First-principles data

formula  symmetry  system  method  remark  result  observed
GeSi3  R-3  Sb on the Ge site, 1 in 8  PBE  -  average DOS within approximately ±0.4 eV of the Fermi level 0.193 states/eV per atom  -
cadmium zinc sulfide CdZnS2  R3m  neutral S-site vacancy (next to 1 Cd and 3 Zn), 28-atom cell, from the pure elements  LDA  -  defect formation energy 3.79 eV  -
Sb2Se3  Pnma  2D sheet, 2 layers  r²SCAN+D4  -  valence band maximum below the vacuum level 5.12 eV  Sb2Se3 (orthorhombic, Pbnm setting, Pnma): ionisation energy 5.13 eV ((100) face, XPS valence band edge and secondary electron cut-off)
gallium aluminum nitride GaAlN2  P-4m2  (100) facet, 4.7 Å film  PBEsol  -  valence band maximum below the vacuum level 5.39 eV  -
beta-InSe  P63/mmc  -  r2SCAN  doubtful: it includes the strain energy of another functional's geometry  E_form -0.67 eV per atom  InSe (phase not stated): formation enthalpy -28.2 kcal/mol (298 K, combustion calorimetry)
tantalum tungsten selenide TaWSe4  C2/m  -  PBE+D3(BJ)  -  lattice parameter a 25.93 Å; b-axis lattice constant 3.355 Å; c 5.811 Å; calculated density 9.174 g cm⁻³; avg. NN distance rNN 2.552 Å; lattice angle β of the conventional cell 102.9 degrees  W0.50Ta0.50Se2 (alloy, CdCl2 type, R-3m): density 8.999 g/cm³ (powder, X-ray density)
aluminum oxide Al2O3  P3_121  -  PBEsol  -  lattice parameter a 5.069 Å; c 8.268 Å; calculated density 2.761 g cm⁻³; avg. NN distance rNN 1.737 Å; min. internuclear distance 1.701 Å  Al2O3 (phase not stated): density 4 g/cm³ (300 K)
hafnium titanium silicide HfTiSi2  Pmn2_1  (100) facet, 5.5 Å film  rSCAN  doubtful: it includes the strain energy of another functional's geometry  surface energy σ 1.95 J/m2  -
cesium bismuth fluoride CsBiF6  -  (11-20)-oriented slab, about 8 Å thick  WC  -  electron affinity (EA) 6.70 eV  -
TaW intermetallic  Cmmm  -  WC  doubtful: it includes the strain energy of another functional's geometry  E_form -0.05 eV per atom  -
niobium molybdenum selenide NbMoSe4  P-6m2  W on the Mo site, 1 in 4  PBE+D3(BJ)  -  average DOS within approximately ±0.4 eV of the Fermi level 0.396 states/eV per atom  -
titanium silicide TiSi  Cmmm  (010) facet, 8.4 Å film  PBE  -  avg. NN distance rNN 2.643 Å; slab thickness d between the centres of the outermost atoms 6.309 Å; min. internuclear distance 2.642 Å  -
CoNiSi2  Pmn21  Zn substituting for Ni, 25% Zn  rev-vdW-DF2  -  average DOS within approximately ±0.4 eV of the Fermi level 0.332 states/eV per atom  -
Hg3ZnSe2TeS  Pm  -  PBEsol  -  cell volume per atom 27.7 Å³ per atom  -
Fe2Ni3 intermetallic  -  (001)-oriented slab, about 13 Å thick ({110} on the underlying cubic axes), with Pt for the outermost Ni  r2SCAN  -  average DOS within approximately ±0.2 eV of the Fermi level 0.704 states/eV per atom; spin polarization near EF -59.35 %; largest on-site spin moment 3.139 Bohr magnetons  -
Ta2AsP  Imm2  (010) surface, 3.4 Å film  PBEsol  doubtful: the gap is so narrow that the bands may be crossed or inverted  calculated E_gap 0.05 eV  -
(010) SnGeS2 surface  Cm  3.9 Å film  PBEsol  -  surface energy σ 0.19 J/m2  -
In  R-3m  (10-11) surface, 5.8 Å film  RPBE  -  electron work function 3.85 eV  In (tetragonal, In type, I4/mmm): work function 4.08 eV
Cr3Si-type Mo3Si  -  neutral Mo-site vacancy, 32-atom cell  MS2  -  average DOS within approximately ±0.4 eV of the Fermi level 0.497 states/eV per atom  -
(0001) Lu surface  P6_3/mmc  16.1 Å film  LDA  -  average DOS within approximately ±0.2 eV of the Fermi level 2.010 states/eV per atom  -
NbMo2 intermetallic  P-3m1  -  r2SCAN  -  average DOS within approximately ±0.4 eV of the Fermi level 0.528 states/eV per atom  -
AuCuSn2 intermetallic  P312  -  LDA  -  calculated E_gap 0.00 eV  -
α-CdSO4  Pmn21  -  SevenNet-l3i5 (machine-learned potential)  -  cell volume per atom 13.1 Å³ per atom  volume 12.12 Å³/atom (diffraction)
Fe4Si3Ge  R3  neutral Si-on-Fe antisite (next to 6 Fe, 1 Ge and 6 Si), 32-atom cell, from the pure elements  MACE-MPA-0+D3(BJ) (machine-learned potential)  -  defect formation energy 1.14 eV  -
B2AlN3  P3m1  Si on the B site (site 2 of 4), 25% Si  PBE  doubtful: the moment doesn't fit the electron count, so bands are partly filled on this k-mesh  calculated widest gap in the density of states around EF 2.436 eV; calculated energy gap between occupied and unoccupied states 0.000 eV  -
TaNb3C4  Pm-3m  -  LDA  -  cell volume per atom 10.8 Å³ per atom  -
Zr2GeSi3N8  C2/m  -  rSCAN  doubtful: it includes the strain energy of another functional's geometry  E_form -0.88 eV per atom  -
HfZrSe2Te2  P2/m  -  PBE+D3(BJ)  -  E_form -1.09 eV per atom  -
yttrium titanium cadmium silicide Y3Ti5CdSi6  P31m  -  PBEsol  -  calculated density 4.257 g cm⁻³; avg. NN distance rNN 2.601 Å; lattice parameter a 7.139 Å; c 6.955 Å; Ti–neighbour distance averaged over the 7 closest atoms 2.720 Å; Cd–neighbour distance averaged over the 7 closest atoms 2.805 Å  -
barium indium tantalum oxide Ba2InTaO6  P4/mmm  -  MACE-MPA-0 (machine-learned potential)  -  cell volume per atom 14.9 Å³ per atom  -
LaAu2  -  (110) film, about 8 Å thick  PBE  -  electron work function 3.40 eV  -
strontium telluride SrTe  -  (001)-oriented slab, about 13 Å thick  PW91  -  valence band maximum below the vacuum level 4.15 eV  -